SrMgAg₅, (100)-oriented film, ~7 Å thick, outermost Ag replaced by Li | HSE06 hybrid DFT | work function 2.8 eV
CaPt₂AlSi [#129] | HSE12 | density of electronic states g(E) within roughly 0.2 eV on either side of the Fermi level 0.436 states/eV per atom
Cs₂MgBr₂Cl₂ [#139] | r2SCAN meta-GGA | bulk modulus B 19 GPa
Co2Pt3Ni4 [C2/m] | DFT (PBEsol) | cell length a 10.96 Å | unit-cell parameter b 3.583 Å | length of lattice vector c 5.838 Å
ScInN₂(010) surface [#26], thickness t = 18.3 Å | DFT (PBEsol) | E_surf 1.4 J m-2
PdGeTe [#198], neutral Pd_Te, supercell size: 24 atoms | MS-PBEl | density of electronic states g(E) within roughly 0.4 eV on either side of the Fermi level 0.389 states/eV per atom
Sn₂GeSi₂(100) surface [#12], hydrogen-terminated film, 10.4 Å thick | DFT (PBEsol) | E_vac − E_CBM 4.0 eV
B2 RhAl [Pm-3m] | HSEsol | density of electronic states g(E) within roughly 0.4 eV on either side of the Fermi level 0.195 states/eV per atom
Cd2SSe [R3m], neutral Se vacancy (site 1 of 4), 48-atom cell | r2SCAN meta-GGA | mean outward relaxation of the nearest neighbours around the defect -0.371 Å | maximum host-atom displacement Δr_max 0.735 Å
chalcopyrite AgInS₂ [#122], Bi_S, on 1 of 16 sublattice sites | HSE06 hybrid DFT | calculated largest energy gap near the Fermi level 0.965 eV | calculated E_gap (HOMO-LUMO) 0.965 eV | total magnetic moment per cell 1 Bohr magnetons | maximum local spin moment 0.326 Bohr magnetons [experiment: undoped AgInS2 (I-42d): band gap = 1.86 eV (300 K, polarized electroreflectance)]
AuSb [Pnma], In substituting for Sb, 1 in 16 | BEEF-vdW | density of electronic states g(E) within roughly 0.4 eV on either side of the Fermi level 0.382 states/eV per atom
SrPb₂I₆ [#12] | HSE06 hybrid DFT | calculated electronic band gap 3.0 eV